C8H8N18O8 [P-1], (001) biaxial strain, ε = +1%
functional: HSE06+D3
cell volume per atom: 10.5 Å³ per atom
experiment: unstrained C8H8N18O8 (P-1): volume 10.31 Å³/atom (85 K, diffraction)

TaN [P63/mmc]
functional: r2SCAN
mass per unit volume: 15.03 g cm⁻³
⟨dNN⟩: 2.219 Å
lattice constant a: 2.937 Å
c: 11.53 Å
mean Ta-site bond distance (CN = 6): 2.226 Å
experiment: TaN (ε, hexagonal, P-62m): density 13800 kg/m³

Pb3SrPo4 [Pm-3m]
functional: B1WC
calculated band gap: 0.94 eV

GaAlCuY [Cmc21]
functional: SCAN
D(E) averaged from about 0.2 eV below to about 0.2 eV above EF: 0.399 states/eV per atom

MgPbF4 [Cmcm]
functional: B1WC
calculated band gap: 6.48 eV

Al7NP3As3 [R3m]
functional: r2SCAN
mass per unit volume: 3.096 g cm⁻³
⟨dNN⟩: 2.291 Å
lattice constant a: 3.834 Å
c: 65.80 Å
mean distance between the Al site and its first-shell neighbors: 2.345 Å

defect chalcopyrite HgGa2Te4 [I-4]
functional: PBEsol+D3(BJ)
cell volume per atom: 29.6 Å³ per atom

V4SeTe7 [P3m1], same cell size and shape as Mo4SeTe7
functional: vdW-DF2
D(E) averaged from about 0.4 eV below to about 0.4 eV above EF: 0.451 states/eV per atom
DOS spin polarization near EF: 52.41 %
maximum atom-resolved spin moment: 1.366 Bohr magnetons

BeSiP2 [Amm2]
functional: PBEsol
polycrystalline shear modulus in the Voigt-Reuss-Hill approximation: 63.87 GPa
modulus of elasticity (Hill average): 156.2 GPa
ν_VRH: 0.223
longitudinal acoustic velocity (polycrystalline average): 8.477 km s⁻¹
speed of sound (shear waves, polycrystal): 5.061 km s⁻¹
Debye temperature from elastic constants: 655.2 K

In2AuNi3 [P6/mmm], (0001) biaxial strain, ε = -1.6%
functional: r2SCAN
lattice constant a: 5.059 Å
c: 4.412 Å
mass per unit volume: 10.23 g cm⁻³
⟨dNN⟩: 2.568 Å
distance from gold to the closest atom in its first coordination shell: 2.529 Å
maximum distance from Au to its first-shell neighbors: 2.529 Å

GaAlAg4Y6 [C2/m]
functional: r2SCAN
lattice constant a: 15.36 Å
unit cell dimension b: 5.118 Å
c: 8.851 Å
mass per unit volume: 6.196 g cm⁻³
⟨dNN⟩: 3.090 Å
angle β between the conventional lattice vectors a and c: 125.1 deg

AlIn6Sb7 [R3m], +2% [0001] uniaxial strain
functional: PBEsol
strain energy: 2.954 meV per atom
σ_uniaxial (tensile > 0): 1.405 GPa